First-principles data

* GaAlAsSb [R3m]: SCAN hole effective mass (harmonic mean over directions) 0.124 m_0
* BeZnO2 [P3m1], -0.5% uniaxial strain along [1-100]: PBE strain-induced change in total energy 0.136 meV atom⁻¹, stress along the uniaxial loading direction (positive for tension) -0.766 GPa
* YNi$_3$ [Pm$\bar{3}$m]: PBEsol cell volume per atom 13.6 A^3/atom; vs observed: YNi3 (R-3m): volume 14.57 Å³/atom (diffraction)
* Fe$_2$PtNi$_5$ [Pmm2], +1% uniaxial deformation along [001]: PET-OMat-S (machine-learned potential) strain-induced change in total energy 0.553 meV atom⁻¹, stress along the uniaxial loading direction (positive for tension) 1.528 GPa
* TaNbN2 [C2], -1.2% uniaxial strain along [100]: PBE (remark: doubtful) CBM effective mass 0.48 m_0
* LiMgP [P4/nmm]: PW91 CBM effective mass 0.44 m_0
* MgSn$_2$ZnO$_4$ [P4mm]: LDA calculated band gap 1.45 eV
* PdAs$_6$H$_{12}$O$_4$ [C2/m]: r2SCAN+rVV10 CBM effective mass 1.35 m_0